* Lu₂InGaC₂O₂ [P3m1]: WC calculated min. direct gap 1.051 eV
* fcc Ar [Fm-3m], at 8 GPa: LDA calculated min. direct gap 9.331 eV [experiment: Ar (Fm-3m) at ambient pressure: band gap 14.2 eV (exciton series limit in absorption and reflection)]
* CdGa₂S₂Se₂ [P1], in the MnGa₂S₂Se₂ lattice: LC-ωPBE calculated min. direct gap 7.826 eV, Voigt–Reuss–Hill shear modulus 25.93 GPa, polycrystalline Young's modulus (Hill) 66.48 GPa, Voigt-Reuss-Hill Poisson ratio ν_VRH 0.282, speed of sound (longitudinal, polycrystalline) 4.183 km s⁻¹, isotropic aggregate VS 2.305 km s⁻¹
* Ca₂HfTiO₆ [I4/m], +2.4% [100] uniaxial strain: HSE06 calculated min. direct gap 4.490 eV, strain energy 4.547 meV/atom, uniaxial stress (tension positive) 5.324 GPa